Calculated properties

compound, symmetry, measured, method, V/N [Å3/atom]
CrPO4, Imma, volume 11.74 Å³/atom (diffraction), r2SCAN+U, 12
Ba2(BO3)Br, P-3m1, -, DFT (r2SCAN), 21
YbPO4, I41/amd, volume 11.52 Å³/atom (diffraction), DFT (r2SCAN), 12
Ba3Si4P6, P21/m, volume 23.99 Å³/atom (diffraction), DFT (r2SCAN), 24